DFT results

At the HISS level, Te$_{\mathrm{I}}$ in BeZnI$_{4}$ in C2 (substitution level 1/24) shows a theoretical energy of the lowest unoccupied state relative to the highest occupied state of 2.190 eV, a total magnetic moment per cell of 1 μB and a maximum atom-resolved spin moment of 0.405 μB.

According to HSE, the (1 0 0) surface plane of nickel(II) selenite in Pnma (film thickness 11.7 Å) (remark: not the ground state) has an electron affinity χ of 4.25 eV.

According to HISS, In$_{\mathrm{Ni}}$ in CuAl2-type Ta$_{2}$Ni (substitution level 1/8) has a density of states N(E) averaged over approximately E$_{F}$ ± 0.4 eV of 0.609 states/eV per atom.

According to PET-OMat-S (machine-learned potential), neutral In$_{\mathrm{P}}$ (site 7 of 7) in ordered In$_{0.625}$Al$_{0.375}$P$_{0.875}$Sb$_{0.125}$ in Pm (32-atom simulation cell, with respect to the elemental phases) has a formation energy of 2.36 eV.

At the GGA-PBEsol level, RbSr2TaO5 in Immm shows a VRH shear modulus G of 53.89 GPa, an E$_{Hill}$ of 138.0 GPa, a Hill-averaged Poisson ratio of 0.280, a polycrystalline P-wave velocity of 5.388 km/s and a v$_{t}$ (polycrystal) of 2.977 km/s.

According to HSE, neutral V$_{\mathrm{Mg}}$ in Mg$_{2}$SiTe$_{4}$ in I$\bar{4}$2m (56-atom simulation cell, with respect to the elemental phases) (remark: doubtful: it includes the strain energy of another functional's geometry) has a formation energy of 4.26 eV.

At the optB88-vdW level, Nb$_{2}$MoSi in P4$_{2}$/mmc shows a density of states N(E) averaged over approximately E$_{F}$ ± 0.4 eV of 0.697 states/eV per atom.

At the r²SCAN level, HfNi$_{4}$ in I4/m shows a density of states N(E) averaged over approximately E$_{F}$ ± 0.4 eV of 1.091 states/eV per atom, a VRH shear modulus G of 55.39 GPa, an E$_{Hill}$ of 151.9 GPa, a c$_{11}$ of 271.0 GPa, a c$_{12}$ of 141.1 GPa and a c$_{13}$ of 175.0 GPa.

At the r²SCAN+D3(BJ)+SOC level, a neutral Mg-on-Cu antisite in Ba4Mg2RhCu in P-6m2 (32-atom cell, from the pure elements) (remark: doubtful: it includes the strain energy of another functional's geometry) shows a formation energy of 0.35 eV.

At the mBEEF level, Pb$_{\mathrm{Sn}}$ in Sc$_{4}$Ru$_{2}$GaSn in R$\bar{3}$m (substitution level 1/4) (remark: doubtful: it includes the strain energy of another functional's geometry) shows a ΔE$_{sub}$ of 0.61 eV.

According to r²SCAN, Sr$_{2}$Bi$_{2}$O$_{2}$Se$_{3}$ in C2/m has a V/N of 24.8 Å3/atom. Measurements on Sr2Bi2O2Se3 (P21/c) find a volume of 24.33 Å³/atom (295 K, diffraction).

At the HSE level, Ge$_{\mathrm{C}}$ in antiperovskite Ni$_{3}$ZnC (substitution level 1/8) shows a ΔE$_{sub}$ of 1.02 eV.

According to DFT-LDA, NbW$_{4}$Mo in C2/m (remark: doubtful: it includes the strain energy of another functional's geometry) has a formation energy of -0.04 eV/atom.

At the PET-OMat-S (machine-learned potential) level, Zr$_{\mathrm{Al}}$ in purple plague (gold dialuminide) (substitution level 1/32) shows a ΔE$_{sub}$ of 0.53 eV.

According to mBEEF, Cl$_{\mathrm{Se}}$ in a sheet of PtSSe (substitution level 1/12) has a theoretical largest spacing between adjacent energy levels near the Fermi level of 1.517 eV.

At the N12-SX level, the (1 0 0) surface plane of KLiZnTe$_{2}$ in C2/m (film thickness 12.0 Å) shows a theoretical bandgap energy of 2.37 eV.

According to r²SCAN, neutral V$_{\mathrm{Si}}$ in Ni$_{5}$Ga$_{2}$Si in I4/mmm (32-atom simulation cell, with respect to the elemental phases) has a formation energy of 3.22 eV.

At the r²SCAN level, Ga$_{3}$B$_{2}$NP$_{4}$ in R3m shows a V/N of 14.9 Å3/atom.

At the HSE level, a neutral Mg interstitial in MgZn6Ga2 in Immm (27-atom cell, from the pure elements) (remark: doubtful: it includes the strain energy of another functional's geometry) shows a formation energy of 0.39 eV.

According to N12, the (1 0 0) surface plane of TiNb$_{4}$ in C2/m (film thickness 13.4 Å) has a work function φ of 3.41 eV.

According to HSE, a (100) thin film of LaPtRhGe$_{2}$ (about 8 Å thick, orientation given in the ordered crystal's axes, with ruthenium in place of the outermost platinum) has a density of states N(E) averaged over approximately E$_{F}$ ± 0.2 eV of 0.304 states/eV per atom.

According to r²SCAN+SOC, the (1 1 0) surface plane of TaPd$_{5}$Zn$_{4}$ in P4/mmm (film thickness 8.0 Å) (remark: doubtful: it includes the strain energy of another functional's geometry) has a surface energy of 1.74 J m⁻².

At the GGA-PBEsol level, the (11$\bar{2}$0) surface plane of RhNiCu$_{2}$ in R$\bar{3}$m (film thickness 3.9 Å) shows a work function φ of 4.54 eV.

At the HSE level, ordered In$_{0.5}$Al$_{0.5}$P$_{0.5}$Sb$_{0.5}$ in P3m1 shows a density of states N(E) averaged over approximately E$_{F}$ ± 0.4 eV of 0.032 states/eV per atom.